GGA-PBEsol gives CuIr (space group P4/mmm) an elastic constant C13 of 224.5 GPa, an elastic constant C33 of 268.0 GPa, an elastic constant C44 of 114.1 GPa, a Poisson's ratio (Hill average) of 0.357, a longitudinal speed of sound in a polycrystal of 4.738 km/s and a transverse speed of sound in a polycrystal of 2.232 km/s.

DFT-LDA predicts that NbWCN (space group P3m1) has a density of states within about 0.2 eV of the Fermi level of 0.144 states/eV per atom.

DFT-LDA predicts that L10 PtZn has a density of states within about 0.2 eV of the Fermi level of 0.209 states/eV per atom, a mean Fermi velocity of 11.79 10⁵ m/s, a Drude plasma energy (mean over directions) of 7.613 eV, a Drude plasma energy (in the basal plane) of 6.821 eV, a Drude plasma energy (along c) of 8.990 eV and a resistivity times mean free path, ρλ (mean over directions) of 10.28 10⁻¹⁶ Ω m².

HSEsol gives InAl2P2N (space group P3m1) a theoretical smallest direct gap of 0.703 eV.

PET-OMat-S (machine-learned potential) predicts that B2NAs (space group P-4m2) (+1% biaxial strain in the (001) plane) has a volume of 9.9 Å³ per atom.

revPBE gives Ca$_2$N (space group R$\bar{3}$m) a density of states within about 0.2 eV of the Fermi level of 0.284 states/eV per atom, a mean Fermi velocity of 4.909 10⁵ m/s, a Drude plasma energy (mean over directions) of 2.745 eV, a Drude plasma energy (in the basal plane) of 3.303 eV, a Drude plasma energy (along c) of 0.887 eV and a resistivity times mean free path, ρλ (mean over directions) of 32.53 10⁻¹⁶ Ω m². In the lab, Ca2N (R-3m) shows a plasma energy of 2.78 eV (Drude-Lorentz fit to reflectivity).

GGA-PBE gives LaPd$_2$Ga$_2$ (space group I4/mmm) (remark: doubtful: it includes the strain energy of another functional's geometry) an energy of formation of -0.79 eV per atom.

PBEsol on HSE06 bands + SOC predicts that zinc-blende CdTe (space group F-43m) (+0.5% biaxial strain in the (001) plane) has an electron mobility at 300 K (mean over directions) of 1287 cm²/(V s), an electron mobility at 300 K (in the strained plane, on average) of 1284 cm²/(V s), an electron mobility at 300 K (normal to the strained plane) of 1293 cm²/(V s), a hole mobility at 300 K (mean over directions) of 101.5 cm²/(V s), a hole mobility at 300 K (in the strained plane, on average) of 97.41 cm²/(V s) and a hole mobility at 300 K (normal to the strained plane) of 109.6 cm²/(V s). In the lab, CdTe (F-43m) shows an electron mobility of 1050 cm²/(V s) (300 K, undoped) and a hole mobility of 100 cm²/(V s) (300 K, undoped).

GGA-PBEsol gives Cs2TiCl6 (space group Fm-3m) a volume of 29.4 Å³ per atom. As measured, Cs2TiCl6 (Fm-3m) has a volume of 29.64 Å³/atom (diffraction).

GGA-PBE predicts that NiMo (space group Pm$\bar{3}$m) (remark: doubtful) has a mean Fermi velocity of 3.167 10⁵ m/s.

GGA-PBE gives NaTiS$_2$ (space group R$\bar{3}$m) a density of states within about 0.2 eV of the Fermi level of 0.664 states/eV per atom and a mean Fermi velocity of 2.906 10⁵ m/s.

PET-OMAD-S (machine-learned potential) predicts that In4P3Bi (space group I-42m) (remark: without LO-TO splitting) has a top optical phonon of 316 cm⁻¹.

GGA-PBEsol gives Ta3TiC4 (space group P4/mmm) a resistivity at 300 K of 16.2 μΩ cm.

HSE06@PBE gives tetragonal MgF$_2$ (at a pressure of 2 GPa) a theoretical band gap of 9.43 eV. Measurements on MgF2 (P42/mnm) at ambient pressure find a band gap of 12.0 eV.

PBEsol+SOC gives Cu a density of states within about 0.2 eV of the Fermi level of 0.304 states/eV per atom and a mean Fermi velocity of 10.84 10⁵ m/s.

PET-OMAD-S (machine-learned potential) predicts that NaCl (at a pressure of 2 GPa) (remark: without LO-TO splitting) has a top optical phonon of 195 cm⁻¹. Experimentally, NaCl (Fm-3m) has a highest zone-centre phonon of 164 cm⁻¹ (film, far-infrared transmission).

PET-OMat-S (machine-learned potential) predicts that antiperovskite Ni$_3$CdN has an energy of formation of -0.09 eV per atom.

DFT-LDA predicts that Ti$_3$BPb (space group Pm$\bar{3}$m) has a density of states within about 0.2 eV of the Fermi level of 0.734 states/eV per atom.

GGA-PBE predicts that β-NiGa has an elastic constant C44 of 79.76 GPa, a Drude plasma energy (mean over directions) of 7.069 eV, a resistivity times mean free path, ρλ (mean over directions) of 7.206 10⁻¹⁶ Ω m² and a Poisson's ratio (Hill average) of 0.376.

GGA-PBEsol predicts that zinc-blende AlAs (space group F-43m) (+3% uniaxial strain along [110]) has a longitudinal speed of sound in a polycrystal of 5.740 km/s, a transverse speed of sound in a polycrystal of 3.279 km/s and an elastic Debye temperature of 380.3 K. Experimentally, unstrained AlAs (F-43m) has a longitudinal speed of sound of 5.7 km/s (approximate, derived from GaAs/AlAs superlattice line frequencies with elastic model, along growth axis, Raman folded acoustic phonons). Experimentally, unstrained AlAs (sphalerite, F-43m) has a Debye temperature of 417 K.

GGA-PBEsol predicts that RbBiS2 (space group R-3m) has a shear modulus (Hill average) of 23.69 GPa, a Young's modulus (Hill average) of 59.75 GPa, an elastic constant C11 of 76.34 GPa, an elastic constant C12 of 21.49 GPa and an elastic constant C13 of 27.66 GPa.

GGA-PBEsol gives NiCuAl (space group P3m1) an elastic Debye temperature of 425.4 K.

GGA-PBEsol gives NaInSe$_2$ (space group R$\bar{3}$m) (+2.4% (0001) biaxial strain) a transverse speed of sound in a polycrystal of 2.115 km/s and an elastic Debye temperature of 240.8 K.

PET-OMat-S (machine-learned potential) predicts that InPd (space group P$\bar{6}$m2) (at the lattice parameters of LiPd) (remark: without LO-TO splitting) has a top optical phonon of 310 cm⁻¹.

PBEsol on HSE06 bands + SOC gives ScInGaN$_3$ (space group P3m1) (+1.5% (0001) biaxial strain) an electron mobility at 300 K (mean over directions) of 832.7 cm²/(V s), an electron mobility at 300 K (in the strained plane, on average) of 803.6 cm²/(V s), an electron mobility at 300 K (normal to the strained plane) of 890.9 cm²/(V s), a hole mobility at 300 K (mean over directions) of 64.20 cm²/(V s), a hole mobility at 300 K (in the strained plane, on average) of 50.97 cm²/(V s) and a hole mobility at 300 K (normal to the strained plane) of 90.67 cm²/(V s).

DFT-LDA gives ordered Mg$_{0.5}$Zn$_{0.5}$Se (space group P3m1) a lowest optical phonon at the zone centre (negative if imaginary) of 51.26 cm⁻¹.

GGA-PBE gives scheelite SrWO$_4$ a volume of 15.3 Å³ per atom.

DFT-LDA predicts that GaAlBAs3 (space group P3m1) has a volume of 19.5 Å³ per atom.

r²SCAN gives Ti$_2$NbCN$_2$ (space group P3m1) a bulk modulus of 294 GPa.

DFT-LDA gives HfNi$_2$Sn (space group Fm$\bar{3}$m) (at the lattice parameters of TiNi$_2$Sn) a theoretical band gap of 0.00 eV. Measurements on unstrained HfNi2Sn (Heusler, Fm-3m) find a band gap of 0 eV (a metal, no gap).

PET-OMAD-S (machine-learned potential) predicts that ordered Ba$_{0.5}$Sr$_{0.5}$Mg$_2$Sb$_2$ (space group C2/m) has an energy of formation of -0.77 eV per atom.

GGA-PBEsol gives MoAg$_2$ (space group Immm) (at the lattice parameters of MoPt$_2$) a density of states within about 0.2 eV of the Fermi level of 1.055 states/eV per atom, a mean Fermi velocity of 3.042 10⁵ m/s, a spin polarisation near the Fermi level of 8.55 % and a largest spin moment on one atom of 0.423 μB.